Simulation summary

Formula & Space group & System & Functional & Remark & Result & expt. \\
\hline
Al2PAs & P3m1 & +3.6% biaxial strain in the (0001) plane, other dimensions held & PBE & - & energy relative to the unstrained structure 30.63 meV per atom; ⟨σ$_{∥}$⟩ (tension positive) 5.694 GPa & - \\
NbTaC & P3m1 & - & PET-OMat-S (machine-learned potential) & - & average volume per atom 14.1 Å^3/atom & - \\
B1 sodium fluoride & - & at 3 GPa & HSE06@PBE & - & calculated minimum direct energy gap 8.841 eV & NaF (Fm-3m) at ambient pressure: band gap 11.5 eV \\
SnMgP & P4/nmm & - & r2SCAN & - & average volume per atom 22.6 Å^3/atom & - \\
α-Zr & P63/mmc & -1% biaxial strain in the (0001) plane & r2SCAN & - & ρλ perpendicular to the c-axis 17.16 10⁻¹⁶ Ω m²; bulk resistivity × MFP, c direction 11.36 10⁻¹⁶ Ω m²; energy relative to the unstrained structure 2.221 meV per atom; ⟨σ$_{∥}$⟩ (tension positive) -1.683 GPa & - \\
NbV & Pm$\bar{3}$m & - & PBE & - & average volume per atom 15.9 Å^3/atom & - \\
NiHfGe & F$\bar{4}$3m & - & PET-OMat-S (machine-learned potential) & without LO-TO splitting & highest-frequency Γ mode without LO–TO splitting 237 cm⁻¹ & - \\
hexagonal close-packed yttrium & - & biaxially strained by -0.75% in the (11$\bar{2}$0) plane & MACE-MPA-0 (machine-learned potential) & - & energy relative to the unstrained structure 1.015 meV per atom; ⟨σ$_{∥}$⟩ (tension positive) -0.673 GPa & - \\
beta-cristobalite silicon dioxide & I$\bar{4}$2d & biaxially strained by -1.5% in the (001) plane & PBE+D3(BJ) & - & calculated minimum direct energy gap 6.783 eV & unstrained SiO2 (P42/mnm): optical gap 8.75 eV (single crystal, 290 K, optical absorption threshold) \\
L12 PbPt$_{3}$ & Pm$\bar{3}$m & - & vdW-DF & - & density of states N(E) averaged over approximately E$_{F}$ ± 0.2 eV 0.334 states/eV per atom; mean magnitude of the group velocity on the Fermi surface 2.568 10⁵ m/s & - \\
Al$_{2}$CuNi & P4/mmm & - & PBEsol & - & ρ(300 K) 6.0 μΩ·cm & - \\
SnPb$_{2}$SSe$_{2}$ & I4mm & - & PBEsol & - & bulk modulus B 56 GPa & - \\
Ni$_{2}$YSi$_{2}$ & I4/mmm & - & PET-OMAD-S (machine-learned potential) & - & bulk modulus B 138 GPa & - \\
MgZn2Te3 & P3m1 & - & PET-OMAD-S (machine-learned potential) & - & enthalpy of formation -0.53 eV/atom & - \\
TiSiRu$_{2}$ & P4/mmm & - & PET-OMAD-S (machine-learned potential) & - & isotropic shear modulus μ (Hill approximation) 136.8 GPa; polycrystalline Young's modulus (Hill) 345.5 GPa; highest zone-center phonon frequency of the computed cell 323.7 cm⁻¹; energy of mixing ΔE$_{mix}$ (reference states: TiRu and SiRu, both in space group Pm$\bar{3}$m) -132.1 meV per atom; ν$_{H}$ 0.263; speed of sound (longitudinal, polycrystalline) 6.937 km s⁻¹ & - \\
Ba$_{2}$PI & R$\bar{3}$m & - & HSE06@PBE & - & calculated minimum direct energy gap 1.892 eV & - \\
NbZrCN & P3m1 & - & r2SCAN & - & average volume per atom 11.7 Å^3/atom & - \\
Sr2SO & P4/mmm & - & PBEsol & - & mass density 4.135 g/cm3; avg. NN distance r$_{NN}$ 2.818 angstrom; O–neighbour distance averaged over the 6 closest atoms 2.820 angstrom; S–neighbour distance averaged over the 6 closest atoms 2.820 angstrom & - \\
Mo$_{3}$Nb$_{2}$ & R$\bar{3}$m & - & r2SCAN & - & wavenumber of the lowest-lying optical phonon at the Brillouin zone centre (negative if imaginary) 200.0 cm⁻¹ & - \\
wurtzite zinc(II) sulfide & - & input structure: wurtzite (B4) & HSE06@PBE & - & calculated band gap 3.47 eV & band gap 3.91 eV (2H, 2 K, gap at Gamma) \\
marcasite-type ruthenium diarsenide & - & biaxially strained by -2.25% in the (100) plane & PBEsol & - & average volume per atom 16.1 Å^3/atom & unstrained RuAs2 (Pnnm): volume 16.61 Å³/atom (diffraction) \\
rhombohedral perovskite lanthanum aluminum oxide & - & - & r2SCAN & - & calculated band gap 4.40 eV & band gap 5.6 eV (perovskite) \\
hcp Sc & P63/mmc & - & AM05 & - & density of states N(E) averaged over approximately E$_{F}$ ± 0.2 eV 1.931 states/eV per atom; mean magnitude of the group velocity on the Fermi surface 2.424 10⁵ m/s & - \\
rock-salt barium sulphide & Fm$\bar{3}$m & at 1.5 GPa & GW (G0W0@PBE) & - & calculated minimum direct energy gap 3.435 eV & BaS (NaCl type, Fm-3m) at ambient pressure: smallest direct gap 3.94 eV (single crystal, 2 K, direct gap at X point) \\